First-principles data

compound & symmetry & system & method & remark & calculated VBM–CBM gap [eV] & lab value \\
\hline
ordered W$_{0.5}$Mo$_{0.5}$SSe & Pm & - & GW (G₀W₀@PBE) & doubtful & 1.1 & W0.5Mo0.5SSe (alloy, P63/mmc): optical gap 1.74 eV (nanostructure, UV-Vis absorbance) \\
Cs2BaSnI6 & P4/m & -1% biaxial strain in the (001) plane & HSE06@PBE & - & 2.1 & - \\
W$_{2}$MoO$_{9}$ & Cmmm & +2.25% shear strain between [100] and [010] & PBE & - & 0.3 & - \\
TaTi3Si4 & Pmmm & -2.4% biaxial strain in the (100) plane & PBEsol & - & 0.0 & - \\